Calculated properties

tetragonal ordered In₀.₅Al₀.₅Sb in P4̄m2, no. 115, [001], [110] shear strain component = +1.5% by PET-MAD-S 1.6 (machine-learned potential) (remark: without LO-TO splitting) => highest phonon wavenumber at q = 0 (without LO–TO splitting) 308 cm-1
cubic K2SiF6 in Fm-3m, +2% biaxial strain in the (001) plane by r2SCAN meta-GGA => static dielectric constant 5.3
trigonal InGaSeTe in P3̄m1, no. 164 by DFT-LDA => E_f -0.36 eV atom⁻¹
trigonal ordered Mg₀.₅Zn₀.₅O in P3m1, no. 156, (0001) biaxial strain, ε = +0.5% by DFT (PBE) => electron band mass 0.26 m0
cubic calcium stannate by vdW-DF => volume per atom 14.1 Å^3/atom [lab value: volume 12.28 Å³/atom (diffraction)]
rhombohedral In₇GaAsSb₇ in R3m, no. 160 by PET-OMat-S (machine-learned potential) => volume per atom 34.9 Å^3/atom
rhombohedral NaBiO₂ in R3̄m, no. 166 by MACE-MPA-0 (machine-learned potential) (remark: without LO-TO splitting) => highest phonon wavenumber at q = 0 (without LO–TO splitting) 457 cm-1
nickel(II) telluride (NiTe), 2D form, biaxial in-plane strain ε = +3.6% by PET-OMat-S (machine-learned potential) => strain energy per atom 13.22 meV atom⁻¹, mean in-plane 2D stress (positive = tensile) 1.732 N/m
hexagonal ordered VSe₀.₅Te₀.₅ in P6̄m2, no. 187 by DFT (PBEsol) (remark: not the ground state) => volume per atom 18.6 Å^3/atom
EuPt5Bi in R-3 by PBE+U => largest single-site spin moment (m_max) 6.690 μB
orthorhombic CoAuSn₈ in C222, no. 21 by PET-OMat-S (machine-learned potential) => lowest zone-center optical phonon frequency (negative if imaginary) 40.11 cm-1
rhombohedral ordered InP₀.₄Sb₀.₆ in R3m, no. 160, (112̄0) biaxial strain, ε = -1.5% by PET-MAD-S 1.6+D3(BJ) (machine-learned potential) => strain energy per atom 4.149 meV atom⁻¹, average of the two in-plane principal stresses (tension taken as positive) -1.466 GPa
rock-salt SiC in Fm-3m by TPSS (remark: doubtful: it includes the strain energy of another functional's geometry) => energy difference ΔE with respect to the R3m phase 703.4 meV atom⁻¹
trigonal RbAu₃Se₂ in P3̄m1, no. 164, -0.75% [0001] uniaxial strain by WC => volume per atom 27.8 Å^3/atom [lab value: unstrained RbAu3Se2 (P-3m1): volume 28.17 Å³/atom (diffraction)]
B2 NiZn, uniaxial [001] strain of -3.6%, laterally clamped by DFT (PBE) => average nearest-neighbor distance 2.470 Å, minimum first-shell distance around Ni 2.470 Å, largest Ni–ligand distance in the first coordination shell 2.470 Å
FeCo2Pd in P4mm, +3.6% biaxial strain in the (110) plane by PW91 => near-Fermi-level density of states (DOS, window half-width ≈ 0.2 eV) 0.870 states/eV per atom, average electron speed at the Fermi level 3.336 10⁵ m/s, electron spin polarization in an energy window around E_F -63.84 %, largest single-site spin moment (m_max) 2.857 μB
monoclinic Al₃B₄N₇ in Cm, no. 8 by rVV10 => calculated band-gap energy 2.76 eV
monoclinic TaNbO₅ in Pm, no. 6, +2.4% biaxial strain in (001), no Poisson relaxation by DFT (PBEsol) => calculated band-gap energy 1.48 eV
Pb2ZrTiO6 in I4mm, at 5 GPa by MACE-MPA-0 (machine-learned potential) => volume per atom 13.5 Å^3/atom
tetragonal ordered Hf₀.₅Zr₀.₅Ga₃ in I4mm, no. 107 by PET-OMat-S (machine-learned potential) (remark: without LO-TO splitting) => highest phonon wavenumber at q = 0 (without LO–TO splitting) 229 cm-1
trigonal GaAl₂AsSb₂ in P3m1, no. 156, (112̄0) biaxial strain, ε = +1% by DFT (PBE) => volume per atom 28.3 Å^3/atom
tetragonal In₂MoO₆ in P4₂/mnm, no. 136 by CHGNet 0.3.0 (machine-learned potential) (remark: without LO-TO splitting) => highest phonon wavenumber at q = 0 (without LO–TO splitting) 757 cm-1
orthorhombic Co₂Pt₃PdNi₂ in Pmm2, no. 25, (100) biaxial strain, ε = -1% by DFT (PBE) => volume per atom 13.3 Å^3/atom
orthorhombic ZnSiN2 in Pna21, -2% biaxial strain in the (010) plane by DFT (PBE) (remark: without LO-TO splitting) => highest phonon wavenumber at q = 0 (without LO–TO splitting) 938 cm-1